DFT results

Formula & Symmetry & System & measured & Theory & Volume [Å3/atom] \\
\hline
In$_2$Au$_4$Rb & I4/mcm & +1.6% [001] uniaxial strain & unstrained In2Au4Rb (I4/mcm): volume 23.06 Å³/atom (293 K, diffraction) & PBEsol & 22.9 \\